First-principles data

SCAN+rVV10 run on LiAlSi2O6 (space group C222) finished: computed smallest direct gap = 5.819 eV
HSE06 run on Al2WO6 (space group P-31m), at 7.5 GPa finished: computed smallest direct gap = 4.368 eV
HSE06 run on Ca2BaTe3 (space group P-3m1) finished: computed smallest direct gap = 3.044 eV
N12-SX run on wurtzite InSb finished: computed smallest direct gap = 0.301 eV [experiment: InSb (sphalerite, F-43m): band gap = 0.18 eV (at Γ)]
PBEsol run on ZrSiO4 (space group F-43m), on the lattice of TiSiO4 finished: computed smallest direct gap = 5.131 eV
LDA run on InAl3Sb4 (space group I-42m) finished: computed smallest direct gap = 0.781 eV
LDA run on chalcopyrite MgSiN2 (space group I-42d), +2% biaxial strain in the (001) plane finished: computed smallest direct gap = 3.546 eV [experiment: MgSiN2 (Pna21): smallest direct gap = 6.35 eV (film, optical transmittance)]
HLE17 run on ZnIn2S2Se2 (space group P1), at 4 GPa finished: computed smallest direct gap = 1.957 eV
DD-r2SCANH run on rock-salt BaO finished: computed smallest direct gap = 4.180 eV [experiment: smallest direct gap = 3.98 eV (NaCl type, single crystal, 2 K, direct gap at X point)]
PBE0 run on beta-Ga2O3 (space group C2/m), -2% uniaxial strain along [010] finished: computed smallest direct gap = 5.007 eV [experiment: unstrained Ga2O3 (β, C2/m): smallest direct gap = 4.9 eV (ARPES)]
HSE06 run on Cs2HgClBr3 (space group Immm), -1% biaxial strain in the (100) plane finished: computed smallest direct gap = 3.149 eV
RS-DDH run on GeSi5N8 (space group F-43m), +1.6% uniaxial strain along [111] finished: computed smallest direct gap = 5.056 eV
PBEsol run on Ta2O5 (space group Pmmn), at 20 GPa finished: computed smallest direct gap = 2.686 eV [experiment: Ta2O5 (Amm2) at ambient pressure: band gap = 4.0 eV (powder, diffuse reflectance)]
HSE06 run on Ge3Si2 (space group R-3m), +1.5% biaxial strain in the (0001) plane finished: computed smallest direct gap = 1.001 eV, energy relative to the unstrained cell = 6.024 meV/atom, mean in-plane stress, positive in tension = 2.885 GPa
HSE06 run on Ba2AuAs (space group R-3m) finished: computed smallest direct gap = 1.197 eV
HSE06 run on Rb2MgCdAs2 (space group P-4m2) finished: computed smallest direct gap = 1.223 eV
r2SCAN50+SOC run on rhombohedral LaAlO3, +2.4% uniaxial strain along [1-100], other dimensions held finished: computed smallest direct gap = 8.388 eV [experiment: unstrained LaAlO3 (R-3c): band gap = 5.6 eV (single crystal, optical measurement)]
TASK run on Cs2HgGeSe4 (space group I-42m) finished: computed smallest direct gap = 2.776 eV
M06-HF run on Al5P3As2 (space group Imm2) finished: computed smallest direct gap = 6.141 eV
r2SCAN run on KAgCdS2 (space group P2/c) finished: computed smallest direct gap = 2.765 eV [experiment: KAgCdS2 (alloy, P-3m1): band gap = 1.92 eV (diffuse reflectance)]
HSE06 run on CsKRb2Mg4P4 (space group I4mm), -1% biaxial strain in the (100) plane finished: computed smallest direct gap = 2.442 eV
vdW-DF3-opt2 run on GaPO4 (space group I-4) finished: computed smallest direct gap = 4.903 eV [experiment: GaPO4 (P3121): band gap = 7.1 eV]
B3LYP run on coesite (SiO2) (space group C2/c) finished: computed smallest direct gap = 8.243 eV [experiment: SiO2 (P42/mnm): optical gap = 8.75 eV (single crystal, 290 K, optical absorption threshold)]
SCAN run on Ga2AlP2Sb (space group I-4m2), at 3 GPa finished: computed smallest direct gap = 0.796 eV
HSE06 run on CsKBi2O4 (space group C2) finished: computed smallest direct gap = 3.196 eV
r2SCAN50 run on AsOF (space group Pna21), +3% uniaxial strain along [001], other dimensions held finished: computed smallest direct gap = 8.513 eV
r2SCAN0 run on HfO2 (space group Pca21), -3% biaxial strain in the (001) plane, other dimensions held finished: computed smallest direct gap = 7.347 eV [experiment: unstrained HfO2 (monoclinic, P21/c): smallest direct gap = 5.61 eV (powder, 300 K, diffuse reflectance)]
M06-SX run on AuGaI4 (space group I-4), on the lattice of AgGaI4 finished: computed smallest direct gap = 3.167 eV
HSE06 run on 15R-SiC, +0.8% biaxial strain in the (11-20) plane finished: computed smallest direct gap = 4.226 eV, energy relative to the unstrained cell = 2.369 meV/atom, mean in-plane stress, positive in tension = 4.566 GPa [experiment: unstrained SiC (3C, F-43m): smallest direct gap = 6.0 eV (298 K)]
LC-ωPBE run on Ga4PAs3 (space group P-43m) finished: computed smallest direct gap = 6.010 eV [experiment: Ga4PAs3 (alloy, F-43m): band gap = 1.72 eV (film, photoluminescence)]
optB88-vdW run on TiZrSnS6 (space group Cm), +0.8% biaxial strain in the (001) plane finished: computed smallest direct gap = 0.736 eV
r2SCAN run on K2PtF4 (space group P4/mmm) finished: computed smallest direct gap = 2.122 eV